| Crystal | Symmetry | System | Method | Result | observed |
|---|---|---|---|---|---|
| HoCrO₄ | P2₁/c, No. 14 | - | r2SCAN | volume 12.0 Å³ per atom | HoCrO4 (I41/amd): volume 13.21 Å³/atom (diffraction) |
| Rb₂VI₄Cl₂ | C2/m, No. 12 | - | r2SCAN+U+rVV10 | volume 35.0 Å³ per atom | - |
| Ca₇B₂ | R3̄, No. 148 | - | r2SCAN | formation energy 0.15 eV per atom | - |
| VRu₃ | Pm3̄m, No. 221 | (221) facet | r2SCAN | surface energy 2.67 J/m² | - |
| AgNiFeSnO5 | Pca21 | - | r2SCAN+U | density 6.37 g/cm³; energy above competing phases 30 meV/atom | - |
| NaMn₃CrTe₅ | Ama2, No. 40 | - | r2SCAN | formation energy -0.59 eV per atom | - |
| La2MoO6 | Ccce | - | r2SCAN | bulk modulus 104 GPa | - |
| Hf₂MoC₃ | P3̄m1, No. 164 | - | r2SCAN+DMFT at 600 K with a fixed double counting | magnetic ions' share of the states at the poorer edge of the gap by DMFT, taken as 0 if there is no gap or a wide band sets it 0.00 % | - |
| Li₂MgCdHfO₅ | P1, No. 1 | - | r2SCAN | shear modulus 71 GPa; Young's modulus 181 GPa | - |
| RbNaO | P4/nmm, No. 129 | - | the RPA on a second structure type (on r2SCAN's orbitals) | relative energy of the half-Heusler form by the RPA 166 meV per atom; absolute RPA energy difference from the half-Heusler form 166 meV per atom | - |
| Co₂B₂O₃Se₃ | P1̄, No. 2 | - | r2SCAN+rVV10 | calculated band gap 0.00 eV | - |
| GeO2 | P21/c | - | HSE06 | volume 9.1 Å³ per atom | GeO2 (P42/mnm): volume 9.20 Å³/atom (diffraction) |